compound & space group & case & experiment & method & mean atomic volume [Å³ per atom] \\
\hline
Br$_{6}$In$_{2}$KY & R3, rhombohedral & - & - & DFT-PBEsol & 36.8 \\
Mg$_{2}$Si & Fm-3m, cubic & +1.2% [001] uniaxial strain & unstrained Mg2Si (Fm-3m): volume = 21.22 Å³/atom (diffraction) & WC & 21.3 \\